At the PBEsol level, YSc₄GaN₆ [P4mm] shows a V/N of 11.6 Å³/atom.

Experimentally, Al (Fm-3m) has a volume of 16.60 Å³/atom (diffraction). At the PW91 level, Al [Fm3̄m] shows a V/N of 16.6 Å³/atom.